Simulation summary

1. In2PbFeCl6 [R-3], -2.4% [11-20] uniaxial strain, lateral dimensions fixed: HSE06 hybrid DFT largest local spin magnetic moment μ_spin 3.610 μ_B
2. U3O8 [Cmmm], biaxially strained by +2.25% in the (010) plane: WC largest local spin magnetic moment μ_spin 0.741 μ_B
3. ZrCr2MnO8 [Cm], lattice fixed to that of TiCr2MnO8: HSE06 hybrid DFT largest local spin magnetic moment μ_spin 2.550 μ_B
4. BaVO2H [P4/mmm]: r2SCAN meta-GGA largest local spin magnetic moment μ_spin 1.713 μ_B
5. Ca2MnI6 [P-31m]: rev-vdW-DF2+SOC largest local spin magnetic moment μ_spin 4.341 μ_B, magnitude of the largest atomic orbital magnetic moment 0.027 μ_B
6. RuAg2Cu3 [P3m1]: vdW-DF-C09 (remark: doubtful) largest local spin magnetic moment μ_spin 0.364 μ_B
7. C12H36Cl12O6S6Tc3 [P-1]: rVV10 largest local spin magnetic moment μ_spin 2.165 μ_B
8. SmOF [P4/nmm]: HSE06 hybrid DFT largest local spin magnetic moment μ_spin 4.893 μ_B
9. PbCoS2 [P4/nmm]: HSE06 hybrid DFT largest local spin magnetic moment μ_spin 0.995 μ_B
10. NiTeMoO6 [P2_12_12]: r2SCAN+rVV10 (remark: not the ground state) largest local spin magnetic moment μ_spin 1.693 μ_B
11. SrCaIrGaO6 [Cm]: r2SCAN meta-GGA largest local spin magnetic moment μ_spin 1.102 μ_B
12. Mg4MnSe4Te [I-4]: DFT (PBEsol) largest local spin magnetic moment μ_spin 4.223 μ_B, magneto-crystalline anisotropy energy per atom (positive values indicate an easy axis) -0.001 meV atom⁻¹, MAE per unit volume (positive for easy-axis anisotropy) -0.005 MJ/m³, atomic orbital magnetic moment (most magnetic element) 0.013 μ_B
13. MnN2O2 [P-3m1]: DFT-LDA largest local spin magnetic moment μ_spin 2.523 μ_B
14. Rb2LiNiF6 [Fm-3m], moments aligned ferromagnetically: HSE06 hybrid DFT largest local spin magnetic moment μ_spin 1.025 μ_B
15. NaCuMnSe2 [Cm], biaxially strained by +0.8% in the (001) plane: DFT (PBEsol) largest local spin magnetic moment μ_spin 3.833 μ_B, strain energy Es 0.730 meV atom⁻¹, average of the two in-plane principal stresses (tension taken as positive) 0.777 GPa
16. YTiF6 [Fm-3m], biaxially strained by +1% in the (110) plane: HSE06 hybrid DFT largest local spin magnetic moment μ_spin 0.906 μ_B
17. PtNO2F6 [Cmmm], uniaxially strained by +0.8% along [010]: HSE06+D3(BJ) largest local spin magnetic moment μ_spin 0.572 μ_B
18. SrVF6 [R-3m]: GAM largest local spin magnetic moment μ_spin 1.049 μ_B
19. Ca2NiO4 [I4/mmm], spins antiparallel between neighbouring (001) planes: HSE06 hybrid DFT (remark: doubtful: the run may have ended in a false, metastable or unconverged electronic or spin state) largest local spin magnetic moment μ_spin 0.179 μ_B
20. VCdBr4 [C2/m], uud spin arrangement: HSE06+D3(BJ) largest local spin magnetic moment μ_spin 2.673 μ_B, ΔE vs. the state converged from a ferromagnetic initial guess 0.323 meV per V atom
21. CrHfF6 [I4/mmm], moments aligned ferromagnetically: HSE06 hybrid DFT largest local spin magnetic moment μ_spin 3.760 μ_B
22. Ti2MnPd2CoAl2 [P-4m2]: PBEsol+SOC (remark: doubtful) largest local spin magnetic moment μ_spin 0.172 μ_B
23. β-Mn2V2O7, ε_biax = -2.4% in the (001) plane, all other strains zero: r2SCAN+rVV10 largest local spin magnetic moment μ_spin 4.009 μ_B; vs measured: unstrained Mn2V2O7 (alpha, triclinic, P-1): ordered moment = 5.19 μB (single crystal, for Mn, 4 K, single-crystal neutron diffraction refinement)
24. C6H18Cr2N12 [R-3], under an applied pressure of 2 GPa: rVV10 largest local spin magnetic moment μ_spin 2.645 μ_B